Simulation summary

La2Sb (space group I4/mmm) / DFT-PBEsol / theoretical band gap 0.00 eV; vs experimental value: band gap = 0 eV (a metal, no gap)
stannic sulfide (space group I4/m) / DFT-PBE / theoretical band gap 0.30 eV; vs experimental value: SnS2 (P-3m1): band gap = 2.1 eV (n-type)
BiSb3Se2Te4, sheet, +1% biaxial strain in its plane / HSE06@PBE / theoretical band gap 0.98 eV
GaP3Ti2 (space group P-6m2) / DFT-PBEsol / theoretical band gap 0.00 eV
Hf7ZrN8 (space group P-6m2), +1% biaxial strain in the (10-10) plane / DFT-PBEsol / theoretical band gap 0.00 eV
Al2BGaP4 (space group Pmm2) / DFT-PBEsol / theoretical band gap 0.70 eV
inverse trirutile Cr2O6Te, +1.5% (001) biaxial strain, out-of-plane dimension fixed / DFT-PBE (remark: not the ground state) / theoretical band gap 0.00 eV
1T-hafnium(IV) selenide (space group P-3m1), +2.4% [11-20]/[0001] shear strain / GW (G₀W₀@PBE) / theoretical band gap 0.82 eV; vs experimental value: unstrained HfSe2 (CdI2-type layered hexagonal, P-3m1): band gap = 1.22 eV (single crystal, 300 K, optical absorption)